Crystal, Space group, System, experiment, Theory, Remark, Result
gallium(III) iodate, "P6₃, no. 173", -, -, "the study of doping limits (r²SCAN, against HSE06's band edges)", -, n-type pinning energy below the CBM 1.42 eV; p-type pinning energy relative to the VBM 1.81 eV
Pt5CdAs, P4/mmm, -, -, r²SCAN, -, atomic volume 16 A^3/atom
CuMg₁₇Zn₉O₂₇, "Cm, no. 8", (11-1) slab, -, r²SCAN, -, surface formation energy 1.0 J/m2
KInO₂, "R-3m, no. 166", "gap: HSE06, wavelength: 589, thickness: 500", -, "r²SCAN with independent particles and HSE06's gap, at long wavelengths", -, zero-frequency IPA refractive index n(0) 1.86; long-wavelength birefringence in the independent-particle approximation 0.074
Cu4Ag, I4/m, (121) surface, -, RPBE, relaxed again to a volume 8% larger than its try's, H adsorption energy (RPBE) -0.09 eV; ΔE_ads(OH) at the RPBE level 0.22 eV; RPBE-calculated ΔE_ads(H) − ΔE_ads(OH) -0.31 eV
Sr3Ca2Bi3, P63/mcm, -, -, r²SCAN+rVV10, -, computed band gap 0.0 eV
Zn₂ScSbO₆, "R3, no. 146", -, -, HSE06, -, computed band gap 4.5 eV
lithium samarium double tungstate, "I-4, no. 82", (112) slab, -, r²SCAN, -, surface formation energy 0.6 J/m2
SrCu₄Sn₂, "I4/mcm, no. 140", (310) slab, -, r²SCAN, "on (310), C next to Sr, H to Cu", final-state energy for CH₄ dissociation onto adjacent sites (r2SCAN) 0.09 eV
Cu₂CdSnSe₂S₂, "C2, no. 5", -, -, HSE06, -, HSE06 hole complexity factor 1.3; mh* in the lightest direction (HSE06) 0.75 mₑ; HSE06-calculated hole mass mh along the highest-mass direction 1.04 mₑ; min[E_VB1(k) − E_VB2(k)] for the top two valence bands near the VBM (HSE06) 0.02 eV; assured HSE06 complexity factor for holes 1.3; assured valence-band density of states effective mass at the HSE06 level 1.03 mₑ
SrAg₆Sn₂, "P4/mmm, no. 123", -, -, r²SCAN, -, magnetic moment per atom 0.0 μB/atom
GaGeSe, "R-3m, no. 166", "scheme: MBD-FI, parts: layers", -, HSE06+TS (on r²SCAN+D4's structures), -, exfoliation energy per unit area (HSE06+TS-vdW) 20.2 meV/Å^2
Sr₂₄BiSb₇(BO₃)₈, "P-3m1, no. 164", -, -, r²SCAN, -, r2SCAN electronic dielectric constant 4.78
Fe₅Ni, "Cmmm, no. 65", (151) slab, -, r²SCAN+rVV10, -, surface formation energy 2.9 J/m2
Rh₂ZnB, "Cmcm, no. 63", "Va_Zn×, under zinc-rich conditions", -, r²SCAN, -, E_f 2.0 eV
InTaS₂, "P-6m2, no. 187", -, -, r²SCAN, -, E_form -1.0 eV/atom
Y3Sb2Se, Immm, (010) surface, -, r²SCAN, "on (010), N next to Y, H to Sb and Y", energy barrier for NH₃ dissociation from the molecularly adsorbed state (r²SCAN) 1.65 eV; ΔE‡_diss from NH₃(g) (r²SCAN) 0.61 eV; r2SCAN transition-state energy for NH₃ dissociation 0.613 eV
ordered Mg₀.₂₅Zn₀.₇₅Se, "I-42m, no. 121", Ag_Mg, -, "the study of a defect (r²SCAN, against HSE06's band edges, with one trapped carrier's self-interaction removed)", -, "E_form (mid-gap Fermi level, growth conditions favoring the defect) 0.24 eV"
Sr₄CoTaO₈, "Cmmm, no. 65", -, -, r²SCAN, -, ρ 6.35 g/cm3; energy above the convex hull of competing phases -29 meV/atom; cohesive energy per atom 5.94 eV/atom
rock-salt ScAs, Fm-3m, -, -, PBEsol, -, magnetic moment per atom 0.0 μB/atom
CuAlGeSe₄, "I-4, no. 82", Va_Se×, -, B3LYP, -, M_tot(with vacancy) − M_tot(pristine) 0.00 Bohr magnetons
Ca₃Ta₂O₈, "I4₁/a, no. 88", Cuᵢ, -, "the study of a defect (r²SCAN, against HSE06's band edges)", -, "E_form (mid-gap Fermi level, growth conditions favoring the defect) 2.18 eV; formation energy of the interstitial with the Fermi level at midgap, referenced to the pure element 2.18 eV"
Cs₂Pd₂Au, "R-3m, no. 166", -, -, r²SCAN+rVV10, -, E_form -0.1 eV/atom
ordered CaZr₀.₅Ti₀.₅GeO₅, "P-1, no. 2", (110) slab, -, r²SCAN, -, surface formation energy 0.8 J/m2
Zr₂ON₂, "C2/m, no. 12", -, -, r²SCAN, -, compression modulus 221 GPa
Nb₅₄C, "P4/mmm, no. 123", spin-unpolarized, -, r²SCAN+rVV10, -, ρ 8.57 g/cm3; cohesive energy per atom 6.81 eV/atom; D(EF) 1.356 per eV per atom
CePd2Ge2, I4/mmm, -, "ordered moment = 0.85 μB (ThCr2Si2-type tetragonal, powder, for Ce, 1.8 K, neutron diffraction)", r²SCAN, -, site magnetic moment (max.) 0.96 Bohr magnetons; magnetisation μ0M 0.00 T; abs((N_↑ − N_↓)/(N_↑ + N_↓)) at EF 0.00 %; ferromagnetic stabilization energy relative to the lowest competing magnetic order -23 meV per magnetic atom
spinel AgIn₅S₈, -, -, "AgIn5S8 (alloy, Fd-3m): band gap = 1.9 eV (20 K, optical absorption edge)", HSE06, -, computed band gap 1.0 eV
Heusler Pd₂ZrSn, -, -, -, r²SCAN, -, atomic volume 18 A^3/atom
TiGeSi, "Cmcm, no. 63", (111) slab, -, r²SCAN, -, work function Φ 4.5 eV
Ni₃₁Si₁₂, "P321, no. 150", Neᵢ, -, r²SCAN, with one Ni atom pushed out of its site, ΔV on adding one Ne atom 16.8 Å^3
Dy₆IrO₁₂, "R-3, no. 148", -, -, r²SCAN+rVV10, 4f moments left out; the magnetic order is undecided, magnetic moment per atom 0.2 μB/atom